DFT results

| formula | space group | system | method | remark | calculated E_g [eV] | expt. |
|---|---|---|---|---|---|---|
| CsCl-type CsH | - | - | PBE0 | - | 4.2 | CsH (Fm-3m): band gap = 4.4 eV (at zero pressure) |
| trigonal ordered Sc₀.₅Al₀.₅N | P3m1 | under 3 GPa | HSE03 | - | 4.3 | - |
| trigonal Al₃AsSb₂ | P3m1 | - | HSEsol | - | 0.9 | - |
| monoclinic InGa₅N₆ | Cm | - | PBE+D3(BJ) | - | 1.4 | - |
| tetragonal MnCoPd₃Ni₃ | P4̄m2 | -1% uniaxial deformation along [001] | GGA-PBEsol | - | 0.0 | - |
| hexagonal GaLuO₃ | P6₃/mmc | - | GGA-PBE | - | 0.9 | - |
| hexagonal CsBa₂PI₂ | P6̄m2 | shear strain of +2.25% between the [0001] and [112̄0] directions | B3LYP | - | 2.2 | - |
| trigonal Al₂Mo | P3̄m1 | - | RPBE | - | 0.0 | Al2Mo (phase not stated): band gap = 0 eV (metallic, no gap) |
| Ga4Al4P7As | P3m1 | -1% uniaxial strain along [0001] | PBE0@PBE | - | 2.6 | - |
| akimotoite (MgSiO₃) | - | +1% uniaxial deformation along [0001] | GGA-PBEsol | - | 6.0 | unstrained MgSiO3 (enstatite, Pbca): band gap = 8.8 eV (300 K, normal-incidence specular reflectance) |
| monoclinic Al₆AsP₂Sb₃ | Cm | -0.8% uniaxial deformation along [001] | optB88-vdW | - | 0.4 | - |
| WMoO6 | P4mm | -1% biaxial strain in the (001) plane | HSE06@PBE | - | 1.8 | - |
| BP | Fm-3m | - | HSE06 hybrid DFT | - | 0.0 | BP (F-43m): band gap = 2.0 eV (300 K) |
| ZrTi2NbN4 | P2/m | - | DFT-LDA | - | 0.0 | - |
| ScAlGa2N4 | Pm | +5.4% shear strain between [001] and [100] | GW (G0W0@PBE) | - | 3.8 | - |
| trigonal Y₃GaAs₄ | P3m1 | under 8 GPa | HSE06@PBE | doubtful: the step to a band edge, which was taken from another method's bands, may not hold here | 0.7 | - |
| trigonal HfSnSe₄ | P3̄m1 | - | GW (G0W0@LDA) | - | 0.6 | - |
| rhombohedral ordered CdSe₀.₅Te₀.₅ | R3m | (0001) biaxial strain, ε = +2% | PBE+D3(BJ) | - | 0.3 | - |
| GaAl6NAs6 | Imm2 | - | GGA-PBE | - | 1.0 | - |
| cubic HfO₂ | Fm3̄m | - | GW (G0W0@LDA) | - | 5.5 | HfO2 (phase not stated): band gap = 5.68 eV |
| CdI2-type TiTe₂ | - | (0001) biaxial strain, ε = -0.8% | rev-vdW-DF2 | - | 0.0 | unstrained TiTe2 (P-3m1): band gap = 0 eV (metallic, no gap) |
| tetragonal TiVO₄ | I4̄m2 | -3.6% uniaxial deformation along [001] | DFT-LDA | - | 0.0 | - |
| rhombohedral ordered In₀.₅GaAl₀.₅O₃ | R3 | - | GW (G0W0@PBE) | - | 4.5 | - |
| tetragonal Ta₂Nb₂C₃ | I4/mmm | - | GGA-PBEsol | - | 0.0 | - |